{"compound": "monoclinic GePb5C2", "space_group": "Pm, monoclinic", "method": "HSE06", "remark": "doubtful: the k-mesh, or the interpolation on it, may be too coarse", "density of states within about 0.2 eV of the Fermi energy [states/eV per atom]": 0.362}
{"compound": "orthorhombic PdNi2CoIn2", "space_group": "Cmmm, orthorhombic", "method": "vdW-DF-C09", "density of states within about 0.2 eV of the Fermi energy [states/eV per atom]": 1.125, "spin polarisation in the vicinity of the Fermi level [%]": -55.36, "maximum atom-resolved spin moment [μB]": 2.012}
{"compound": "Gd2Mn2O7", "space_group": "C2/m", "system": "-3.6% uniaxial strain along [100]", "method": "PBEsol", "unit cell dimension a [Å]": 6.891, "unit cell dimension b [Å]": 9.262, "c [Å]": 5.082, "theoretical density [g/cm3]": 5.615, "average nearest-neighbour interatomic distance [Å]": 1.853, "shortest Gd–neighbor distance in the first coordination shell [Å]": 2.250}
{"compound": "monoclinic Ni3Al5", "space_group": "C2/m, monoclinic", "system": "+1.5% equibiaxial strain in (001)", "method": "r2SCAN", "density of states within about 0.2 eV of the Fermi energy [states/eV per atom]": 0.301, "strain energy Es [meV per atom]": 3.399, "average of the two in-plane principal stresses (tension taken as positive) [GPa]": 2.751}
{"compound": "trigonal Sn2GeS6", "space_group": "P-3m1, trigonal", "system": "in the Sn2GeSe6 lattice", "method": "sX-LDA", "calculated Eg^dir [eV]": 1.001}
{"compound": "CaF2-type platinum dialuminide", "method": "r2SCAN", "elastic constant C44 [GPa]": 50.35, "Hill-averaged Poisson ratio": 0.359, "polycrystalline P-wave velocity [km s⁻¹]": 5.017, "vt (polycrystal) [km s⁻¹]": 2.355, "elastic Debye temperature θD [K]": 306.2}
{"compound": "tetragonal ZrPtO4", "space_group": "I41md, tetragonal", "method": "PBEsol", "remark": "doubtful", "εs": 22.2}
{"compound": "tetragonal Ti6ZnSn", "space_group": "P4/mmm, tetragonal", "system": "-0.75% equibiaxial strain in (001)", "method": "r2SCAN", "calculated band gap [eV]": 0.00}
{"compound": "trigonal LaZrNbO6", "space_group": "P-31c, trigonal", "method": "PBEsol", "remark": "doubtful", "reciprocal of the direction-averaged inverse hole effective mass [m₀]": 1.811}
{"compound": "A15 Cr3Rh", "space_group": "Pm-3n, cubic", "system": "-1% equibiaxial strain in (001)", "method": "r2SCAN+SOC", "density of states within about 0.2 eV of the Fermi energy [states/eV per atom]": 1.469, "strain energy Es [meV per atom]": 4.149, "average of the two in-plane principal stresses (tension taken as positive) [GPa]": -5.518}
{"compound": "hexagonal tricalcium diarsenide", "space_group": "P63/mmc, hexagonal", "method": "DSH", "calculated band gap [eV]": 2.27}
{"compound": "orthorhombic Cu3Ta13", "space_group": "Amm2, orthorhombic", "method": "HISS", "density of states within about 0.4 eV of the Fermi energy [states/eV per atom]": 0.706}
{"compound": "Sr2Zn2GeSn", "space_group": "P-6m2", "method": "SG4", "density of states within about 0.2 eV of the Fermi energy [states/eV per atom]": 0.290}
{"compound": "trigonal TiMo3S6Te2", "space_group": "P3m1, trigonal", "system": "-1.6% equibiaxial strain in (0001)", "method": "HSE06+D3(BJ)", "calculated band gap [eV]": 0.00}
{"compound": "rhombohedral MnZn3S2Te2", "space_group": "R-3m, rhombohedral", "method": "r2SCAN", "heat of formation [eV per atom]": -0.49}
{"compound": "LaFe2CoC", "space_group": "P4/mmm", "method": "PBEsol", "remark": "doubtful: two programs disagree under PBEsol", "net magnetization [Bohr magnetons per atom]": 0.34}
{"compound": "Cr2ZrS4", "space_group": "C2/m", "system": "spins alternating (001) planes", "method": "r2SCAN", "net magnetization [Bohr magnetons per atom]": 0.00}
{"compound": "orthorhombic IrPtNiSi3", "space_group": "Pmm2, orthorhombic", "method": "HSE06", "calculated band gap [eV]": 0.00}
{"compound": "triclinic CrOBrCl3", "space_group": "P1, triclinic", "method": "r2SCAN+rVV10", "atomic volume [Å³/atom]": 21.2}
{"compound": "monoclinic ordered Cd0.25Zn0.75Se0.125S0.125Te0.75", "space_group": "Cm, monoclinic", "method": "PBEsol", "atomic volume [Å³/atom]": 27.5}
{"compound": "tetragonal LiCd2GaSe4", "space_group": "I-42m, tetragonal", "method": "r2SCAN", "atomic volume [Å³/atom]": 26.2}
{"compound": "C2H7N3O2", "space_group": "P-1", "method": "rVV10", "atomic volume [Å³/atom]": 7.8, "measured": "volume 7.98 Å³/atom (293 K, diffraction)"}
{"compound": "TaW5Cr", "space_group": "Fmm2", "method": "PBEsol", "atomic volume [Å³/atom]": 15.3}
{"compound": "tetragonal FeCo3Cd4", "space_group": "P4/mmm, tetragonal", "method": "PBEsol", "density of states within about 0.2 eV of the Fermi energy [states/eV per atom]": 1.605, "spin polarisation in the vicinity of the Fermi level [%]": -80.02, "maximum atom-resolved spin moment [μB]": 2.594}
{"compound": "HfVW2N2", "space_group": "Amm2", "method": "HSE06", "density of states within about 0.2 eV of the Fermi energy [states/eV per atom]": 0.397}
{"compound": "Ag2HgSnSe2Te2", "space_group": "C2", "method": "mBJ", "remark": "doubtful: the gap is so narrow that the bands may be inverted", "reciprocal of the direction-averaged inverse hole effective mass [m₀]": 0.178}
{"compound": "tetragonal AgZrNO", "space_group": "P4/mmm, tetragonal", "system": "at p = 10 GPa", "method": "optB88-vdW", "density of states within about 0.2 eV of the Fermi energy [states/eV per atom]": 0.225, "Fermi velocity averaged over the Fermi surface [10⁵ m/s]": 6.388}
{"compound": "C6H6INO", "space_group": "P21", "system": "at 1.5 GPa", "method": "r2SCAN+D3(BJ)", "remark": "doubtful: the cell isn't fully relaxed", "atomic volume [Å³/atom]": 10.4}
{"compound": "CaHfO3", "space_group": "P63/mmc", "method": "HSE06", "calculated band gap [eV]": 5.21}
{"compound": "orthorhombic Ga4AlInN6", "space_group": "Cmmm, orthorhombic", "system": "uniaxial [001] strain of +1.6%", "method": "HISS", "atomic volume [Å³/atom]": 9.6}
{"compound": "GaSeS", "space_group": "P1", "method": "HISS", "atomic volume [Å³/atom]": 24.6}
{"compound": "rhombohedral Mg2InN", "space_group": "R-3m, rhombohedral", "method": "RPA@r2SCAN", "heat of formation [eV per atom]": -0.55}